Formula; Symmetry; Case; Functional; Remark; Result; experiment
calcite-type magnesium carbonate; -; +3.6% uniaxial strain along [11-20]; DFT-PBE; without LO-TO splitting; top zone-centre optical mode 1409 cm⁻¹; unstrained MgCO3 (R-3c): highest zone-centre phonon 1446 cm⁻¹ (single crystal, Raman)
orthorhombic lithium magnesium nitride; -; -3% biaxial strain in the (100) plane; PET-MAD-S 1.6 (machine-learned potential); -; "energy difference ΔE with respect to the unstrained lattice 14.35 meV/atom; avg. in-plane stress (+ = tension) -7.923 GPa"; -
Ni1 Zn1; R-3m, rhombohedral; started as CuPt type; DFT-PBEsol; doubtful: it includes the strain energy of another functional's geometry; energy relative to the CsCl-type phase 106.6 meV/atom; -
C1 N1 Nb1 W1; Pmm2, orthorhombic; -3% biaxial strain in the (010) plane; DFT-PBEsol; -; lowest optical-branch frequency at the BZ center (negative for an imaginary mode) 212.7 cm⁻¹; -
ScYTa2O8; C2; -; DFT-PBE; -; avg. NN distance at the Sc site (8 neighbors) 2.290 Å; -
O6 Pb1 Sr1 Ti2; P4/mmm, tetragonal; -3% biaxial strain in the (001) plane, other dimensions held; DFT (r2SCAN); doubtful; me* 0.63 m_e; -
Se2 Sn1 Zn1; I4/mcm, tetragonal; -; DFT (LDA); -; density of states within about 0.4 eV of the Fermi energy 0.414 states/eV per atom; -
dimolybdenum nitride; I41/amd, tetragonal; +3% biaxial strain in the (001) plane; PET-OMAD-S (machine-learned potential); -; "energy difference ΔE with respect to the unstrained lattice 30.53 meV/atom; avg. in-plane stress (+ = tension) 13.52 GPa"; -
Ag1 Na1 Nb2 O6; R3, rhombohedral; -; SevenNet-0 (machine-learned potential); -; volume 13 Å3/atom; -
α-magnesium dichloride; R-3m, rhombohedral; +1.2% biaxial strain in the (0001) plane; MACE-MPA-0+D3(BJ) (machine-learned potential); -; "energy difference ΔE with respect to the unstrained lattice 1.849 meV/atom; avg. in-plane stress (+ = tension) 1.099 GPa"; -
Ge1 O7 Sc2 Si1; Cm, monoclinic; -; DFT-PBE; doubtful; hole effective mass mh* harmonically averaged over directions 3.059 m_e; -
Hf3 O8 Zr1; I-42m, tetragonal; -3% uniaxial strain along [001]; DFT-PBEsol; doubtful; hole effective mass mh* harmonically averaged over directions 1.465 m_e; -
InGaAl2O6; R3; -3.6% biaxial strain in the (10-10) plane; DFT (LDA); -; me* 0.34 m_e; -
Co2 Pt5 Ru1 Si8; Cm, monoclinic; -; DFT-PBEsol; -; volume 14 Å3/atom; -
As2 Ga4 P1 Sb1; Pmm2, orthorhombic; -; GFN1-xTB (tight binding); -; Debye temperature from elastic wave velocities 268.9 K; -
BaNi2GeAs; C2/m; C2/m order with 56% unlike pairs; DFT-PBEsol; -; "density of states within about 0.4 eV of the Fermi energy 0.611 states/eV per atom; energy relative to the C2/m ordering with 44% unlike pairs -7.336 meV/atom"; -
As1 Br1 Zn2; P2, monoclinic; -1.6% biaxial strain in the (001) plane; PET-MAD-S 1.6+D3(BJ) (machine-learned potential); -; "energy difference ΔE with respect to the unstrained lattice 2.771 meV/atom; avg. in-plane stress (+ = tension) -1.269 GPa"; -
Fe4Co3Ni; P4/mmm; +0.5% uniaxial strain along [110]; EAM (force field); -; volume 11 Å3/atom; -
Ge1 Si2 Sn1; P3m1, trigonal; +1.2% biaxial strain in the (10-10) plane; DFT-PBEsol; -; density of states within about 0.2 eV of the Fermi energy 0.041 states/eV per atom; -
L12 Pt3Sn; -; -; DFT (LDA); -; volume 16 Å3/atom; volume 16.00 Å³/atom (diffraction)
As1 Sb1 Se1 Te2; -; two-dimensional structure, +1.5% biaxial strain in its plane; MACE-MPA-0 (machine-learned potential); -; lowest optical-branch frequency at the BZ center (negative for an imaginary mode) 47.02 cm⁻¹; -
LaH2F; P6/mmm; -; DFT-PBEsol; -; static εr 14; -
Co9 Ta2 W1; R3m, rhombohedral; +1.5% uniaxial strain along [11-20]; r2SCAN+rVV10; -; "density of states within about 0.4 eV of the Fermi energy 0.832 states/eV per atom; energy difference ΔE with respect to the unstrained lattice 3.042 meV/atom; axial stress under uniaxial loading (tensile positive) 5.698 GPa"; -
Co1 Fe2 Ni1; P4mm, tetragonal; -; DFT-PBE; -; volume 11 Å3/atom; -